Calculations on rock-salt ScSe (Fm-3m, cubic) with r2SCAN meta-GGA yield a volume of 20.4 Å³/atom. In experiments on ScSe (Fm-3m), the volume is 20.09 Å³/atom (diffraction).
Calculations on Al2AsSb (P3m1) with PET-OMat-S (machine-learned potential) yield a volume of 26.8 Å³/atom.
With PET-OMAD-S (machine-learned potential), we obtain for spinel Ge3N4 (uniaxial [001] strain of +3%) a volume of 10.1 Å³/atom.
Calculations on BiRuO3 (R3c, rhombohedral) (biaxial ε∥ = -1%, (11-20) plane) with GGA-PBEsol yield a volume of 11.7 Å³/atom.
With GGA-PBEsol, we obtain for LiLaZn4Ge4 (P4mm, tetragonal) (uniaxial [110] strain of -1.5%) a volume of 18.7 Å³/atom.
Calculations on Ta2Nb3C2N3 (Amm2) (+2.4% biaxial strain in the (001) plane) with r2SCAN meta-GGA yield a volume of 11.5 Å³/atom.
With GGA-PBEsol, we obtain for L11 PtCu (R-3m, rhombohedral) (biaxial ε∥ = -0.5%, (0001) plane) a volume of 13.4 Å³/atom.
Calculations on MgCd3Zn2O6 (P3m1, trigonal) with SevenNet-l3i5 (machine-learned potential) yield a volume of 14.6 Å³/atom.
Calculations on NbPtS4 (P2/m, monoclinic) with DFT-LDA yield a volume of 18.0 Å³/atom.
With r2SCAN meta-GGA, we obtain for Zr2CSn MAX phase (P63/mmc, hexagonal) (biaxial ε∥ = +0.75%, (0001) plane) a volume of 18.3 Å³/atom.
With MACE-MPA-0 (machine-learned potential), we obtain for ReMoO6 (Pmm2, orthorhombic) (uniaxial [010] strain of -1.5%) a volume of 14.0 Å³/atom.
With GGA-PBE, we obtain for fluorite-type CoSi2 (Fm-3m, cubic) a volume of 12.8 Å³/atom. Experimentally, it has a volume of 12.87 Å³/atom (diffraction).